DFT results

r2SCAN+rVV10 predicts that AlLiSe4Sn (I-4, tetragonal) has a calculated band gap of 2.00 eV. r2SCAN meta-GGA predicts that B2Hf2Zn (Cmmm, orthorhombic) has a calculated band gap of 0.00 eV. r2SCAN+rVV10 predicts that hexagonal BaBr2 (P-62m) has a lowest optical vibration at Γ of 43 cm⁻¹, a highest vibration at Γ, with the longitudinal shift of 164 cm⁻¹ and a mean frequency of the polar vibrations of 65 cm⁻¹. DFT (PBEsol) predicts that BaSi (Cmcm, orthorhombic) has a phonon-limited resistivity at 300 K along the best direction of 29.03 μΩ cm, a ratio of the highest to the lowest resistivity by direction of 5.82, a phonon-limited resistivity at 77 K by Ziman's formula of 10.50 μΩ cm, a rise of the phonon-limited resistivity with temperature at 300 K of 0.36 % per K, a Drude lifetime of the electrons at 300 K of 19.2 fs and a plasma energy in PBEsol of 2.04 eV. r2SCAN meta-GGA predicts that NiP2 (R-3, rhombohedral) has a net moment of 0.00 μB per atom. r2SCAN meta-GGA gives B4Co4NbY (P4/mmm, tetragonal) a calculated band gap of 0.00 eV. HSE06 hybrid DFT gives Cl2I4IrRh (C2, monoclinic) a calculated band gap of 1.99 eV. r2SCAN+rVV10 predicts that Rb2Te2 (Pbam, orthorhombic) has a lowest optical vibration at Γ of 26 cm⁻¹ and a highest vibration at Γ, with the longitudinal shift of 165 cm⁻¹. r2SCAN+rVV10 gives O4Tl2W (P-3m1, trigonal) a lowest optical vibration at Γ of -77 cm⁻¹ and a highest vibration at Γ, with the longitudinal shift of 948 cm⁻¹. r2SCAN meta-GGA gives AsSe3Zr3 (Pm-3m, cubic) a volume of 22.6 Å³ per atom. HSE06 hybrid DFT gives 6R-PbI2 (R-3m) a calculated least direct gap of 2.94 eV. Experiment gives PbI2 (P-3m1) a band gap of 2.5 eV (earlier measurements by other methods). r2SCAN+rVV10, for the best-conducting or the mean polarisation gives PtTe2 (P-3m1, trigonal) an energy of the lowest plasmon for the best-conducting or the mean polarisation of 19.28 eV. r2SCAN meta-GGA gives CuZn2InO4 (P-3m1) a frequency of the strongest Raman line of 57 cm⁻¹, a scattering efficiency of the strongest Raman line above 50 cm⁻¹ of 206.2 10⁻⁹ per cm and steradian, a scattering efficiency of all the Raman lines above 50 cm⁻¹, longitudinal ones aside of 364.6 10⁻⁹ per cm and steradian, a share of the strongest Raman line in the area of all above 50 cm⁻¹, longitudinal ones aside of 57 % and a highest vibration at Γ, without the longitudinal shift of 659 cm⁻¹. r2SCAN meta-GGA gives NNbO3Ti (Imm2, orthorhombic) a net moment of 0.00 μB per atom. DFT (PBEsol) gives GaIrLiSc (F-43m, cubic) a logarithmic mean energy of the phonons that couple of 15.1 meV, a London penetration depth without defects of 51 nm, a coherence length without defects of 233 nm, a spread of the superconducting gap over the Fermi surface of 12 % and a product of λ and the phonons' mean square energy of 242 meV². r2SCAN meta-GGA predicts that Sr4OI3Br3 (P63mc) has a net moment of 0.00 μB per atom. r2SCAN+rVV10 gives FHNa6S2 (Fm-3m, cubic) a net moment of 0.00 μB per atom. r2SCAN+rVV10 predicts that Bi2BrLiSr (P4/nmm, tetragonal) has an energy of formation of -0.70 eV per atom. DD-r2SCANH with spin-orbit coupling predicts that F7HfY (P21, monoclinic) has a calculated band gap of 12.83 eV. r2SCAN+rVV10 predicts that Ba2F6Mg (I4/mmm, tetragonal) has a static permittivity of 11.3. r2SCAN+D4 predicts that PaNS (P4/nmm) has a volume of 16.2 Å³ per atom. DFT (PBEsol) predicts that Zr2TaCN2 (I4/mmm) has a rise of pressure for each kelvin at fixed volume and 300 K by PBEsol of 5.23 MPa/K and an absolute value of the mean linear thermal expansion at 300 K by PBEsol of 6.3 10⁻⁶/K. r2SCAN+U predicts that rosiaite-type MnO6Sb2 has a calculated least direct gap of 2.06 eV. In the lab, MnO6Sb2 (P321) shows a band gap of 1.78 eV (nanostructure, photoacoustic spectroscopy). HSE06 hybrid DFT predicts that NaN3 (C2/m) has a volume of 14.8 Å³ per atom. r2SCAN+rVV10 gives CuTe6Th2 (Pm, monoclinic) a volume of 31.2 Å³ per atom. r2SCAN+rVV10 gives ClHgO3P (P21, monoclinic) a volume of 17.0 Å³ per atom. r2SCAN meta-GGA predicts that LiAlF4 (P4/mmm) has an electronic permittivity of 1.63, a lowest optical vibration at Γ of -147 cm⁻¹ and a highest vibration at Γ, with the longitudinal shift of 970 cm⁻¹. r2SCAN meta-GGA gives Cu2MgSiSe4 (Pmn21) a density of 4.68 g/cm³, an energy above competing phases of 14 meV/atom and a cohesive energy of 3.68 eV/atom. When Cu2MgSiSe4 (Pmn21) is measured, the density is 4.676 g/cm³ (orthorhombic, single crystal, calculated from X-ray cell). r2SCAN meta-GGA predicts that CaPdSb (F-43m, cubic) has a width of the clear window above the lowest plasmon of 0.00 eV, a width of the hyperbolic range of photon energy of 0.00 eV, a chroma C* of 25, a lightness L* of 51, a redness a* of -12 and a yellowness b* of -22. HSE06 hybrid DFT predicts that BaMg2S3 (Cc) has a calculated least direct gap of 3.67 eV. isotropic Eliashberg theory in PBEsol predicts that L12 Al3Y has a superconducting temperature by isotropic Eliashberg theory of 0.0 K. self-consistent phonons (a learned potential corrected by PBEsol, on DFT's structure as the potential relaxed it when warm) gives tetragonal OSZr (P4/nmm, tetragonal) (temperature: 300) a lowest static frequency in the superlattice at 300 K by SCPH in a potential corrected to PBEsol of 87 cm⁻¹, a static frequency of the softest mode that doubles the cell at 300 K by SCPH in a potential corrected to PBEsol of 87 cm⁻¹, a static frequency of the lowest optical mode at Γ at 300 K by SCPH in a potential corrected to PBEsol of 164 cm⁻¹, an anharmonicity σ at 300 K by SCPH in a potential corrected to PBEsol of 0.17, a volume at 300 K by SCPH in a potential corrected to PBEsol of 13.56 Å³ per atom and a vibrational free energy at 300 K by SCPH in a potential corrected to PBEsol of 32.4 meV per atom. In the lab, OSZr (P213) shows a volume of 15.40 Å³/atom (diffraction).